Calculated properties

Q: What does HSE give for Ca4Ta2O9 [P-3c1]?
A: The calculated direct gap E_g^dir is 6.28 eV and the calculated E_g (with SOC) is 6.24 eV.

Task: estimate the HSE result for MgIn2Se2S2 [R-3m].
Answer: calculated direct gap E_g^dir 2.13 eV and calculated E_g (with SOC) 2.08 eV

Task: estimate the r2SCAN+rVV10 result for ordered CdTe₀.₂₅S₀.₇₅ [I4̄2m].
Answer: calculated direct gap E_g^dir 1.28 eV

Q: What does HSE give for Gd₂ZrO₅ [Cmcm]?
A: The calculated direct gap E_g^dir is 5.59 eV.

Task: estimate the r2SCAN+U result for Ba2Fe6O11 [Pnnm].
Answer: calculated direct gap E_g^dir 2.20 eV

Task: estimate the HSE result for Sn2(PO4)Cl [Ama2].
Answer: calculated direct gap E_g^dir 3.54 eV and calculated E_g (with SOC) 3.49 eV

Task: estimate the HSE result for GeSi2S6 [C2/c].
Answer: calculated direct gap E_g^dir 2.80 eV

Q: What does HSE give for SmTiO₃Cl [C2/m] (remark: 4f levels left out)?
A: The calculated direct gap E_g^dir is 5.02 eV.

Task: estimate the HSE06+D3 result for Ge₃TeSe₂ [P3m1].
Answer: calculated direct gap E_g^dir 0.93 eV, calculated E_g (with SOC) 0.54 eV, ρ 5.69 g/cm^3 and energy relative to competing phases 36 meV/atom

Q: What does HSE give for eulytite (Bi₄Si₃O₁₂)?
A: The calculated direct gap E_g^dir is 5.40 eV.
When it is measured, the optical gap is 4.35 eV (single crystal, transmission cut-off wavelength).

Q: What does r2SCANh give for TlTiWO₅F [Ima2]?
A: The calculated direct gap E_g^dir is 4.28 eV, the calculated E_g (with SOC) is 4.14 eV, the ρ is 6.57 g/cm^3 and the energy relative to competing phases is 23 meV/atom.

Task: estimate the HSE result for RuTeSe [P213].
Answer: calculated direct gap E_g^dir 1.37 eV and calculated E_g (with SOC) 1.12 eV

Task: estimate the HSE result for NaCaIrH6 [F-43m].
Answer: calculated direct gap E_g^dir 4.84 eV

Q: What does HSE give for Na₄TeO₅ [P1̄]?
A: The calculated direct gap E_g^dir is 4.16 eV.

Q: What does HSE give for CuSbS₃ [R3̄]?
A: The calculated direct gap E_g^dir is 0.93 eV.

Task: estimate the HSE result for MgCdSeS [P3m1].
Answer: calculated direct gap E_g^dir 2.42 eV and calculated E_g (with SOC) 2.29 eV

Task: estimate the r2SCAN+U result for 6H-SrMnO3 [P63/mmc].
Answer: calculated direct gap E_g^dir 1.86 eV
In experiments on SrMnO3 (4H hexagonal perovskite, P63/mmc), the band gap is 2.5 eV (film, UV-Vis transmission).

Q: What does r²SCAN give for cubic SrTiO₃?
A: The calculated direct gap E_g^dir is 2.63 eV.
Measurements on it find a smallest direct gap of 3.75 eV (cubic perovskite).

Task: estimate the HSE result for Ca₃Co₂O₇ [Cmc2₁].
Answer: calculated direct gap E_g^dir 1.69 eV

Q: What does HSE give for Zn₂As₂O₇ [C2/m]?
A: The calculated direct gap E_g^dir is 4.67 eV, the ρ is 4.94 g/cm^3 and the energy relative to competing phases is 18 meV/atom.

Task: estimate the HSE result for antimonselite (Sb₂Se₃).
Answer: calculated direct gap E_g^dir 1.43 eV
When Sb2Se3 (Pnma) is measured, the smallest direct gap is 1.22 eV.

Q: What does HSE give for CsGaS3 [P21/c]?
A: The calculated direct gap E_g^dir is 3.71 eV.
Experimentally, it has a band gap of 2.78 eV (powder, optical absorption edge).

Q: What does HSE give for X2-Sc₂SiO₅?
A: The calculated direct gap E_g^dir is 6.45 eV, the ρ is 3.50 g/cm^3 and the energy relative to competing phases is 15 meV/atom.
Experimentally, it has a density of 3.49 g/cm³.

Q: What does HSE give for BiIn(BO₃)₂ [C2]?
A: The calculated direct gap E_g^dir is 5.23 eV, the calculated E_g (with SOC) is 4.65 eV, the ρ is 4.67 g/cm^3 and the energy relative to competing phases is 67 meV/atom.

Q: What does HSE give for SiAs2Se4 [R-3m]?
A: The calculated direct gap E_g^dir is 0.56 eV and the calculated E_g (with SOC) is 0.45 eV.

Q: What does HSE give for MoAs₂O₆ [Fmm2]?
A: The calculated direct gap E_g^dir is 3.42 eV and the calculated E_g (with SOC) is 2.92 eV.

Q: What does HSE give for CaNb2O6 [Pbcn]?
A: The calculated direct gap E_g^dir is 5.35 eV and the calculated E_g (with SOC) is 5.29 eV.

Q: What does HSE give for ordered Cd₀.₂₅Zn₀.₇₅S [I4̄2m]?
A: The calculated direct gap E_g^dir is 2.89 eV, the ρ is 4.27 g/cm^3 and the energy relative to competing phases is 10 meV/atom.
Experiment gives Cd0.25Zn0.75S (alloy, P63mc) a band gap of 3.2 eV (film, optical absorption).

Q: What does HSE give for Lu(SeO₃)F [P2₁/m]?
A: The calculated direct gap E_g^dir is 5.52 eV and the calculated E_g (with SOC) is 5.41 eV.

Q: What does HSE give for CuAuIn₂Te₂Se₂ [C2]?
A: The calculated direct gap E_g^dir is 0.32 eV and the calculated E_g (with SOC) is 0.17 eV.

Q: What does HSE give for CuCd2GaS4 [I-42m]?
A: The calculated direct gap E_g^dir is 1.90 eV and the calculated E_g (with SOC) is 1.89 eV.

Q: What does HSEsol give for wurtzite BeO [P63mc]?
A: The calculated direct gap E_g^dir is 9.68 eV and the ρ is 3.09 g/cm^3.
In experiments on BeO (P63mc), the band gap is 10.2 eV (bromellite) and the density is 3.01 g/cm³ (wurtzite, X-ray density).